Calculated properties

Crystal; Space group; Case; Theory; Result; expt.
BaP₃; P2₁/c; -; PET-MAD-S 1.6 (machine-learned potential); V/N 25.4 Å³ per atom; -
ZnS; R3m; -; MACE-MPA-0 (machine-learned potential); V/N 20.2 Å³ per atom; ZnS (4-layer polytype, P63mc): volume 19.81 Å³/atom (diffraction)
tau-MnAl; -; +1% uniaxial strain along [100]; LDA; net magnetization 1.01 μB/atom; -
Zr₃Ti₃Sn₂Si; P6̄2m; -; mBEEF; density of states N(E) averaged over approximately EF ± 0.2 eV 0.526 states/eV per atom; -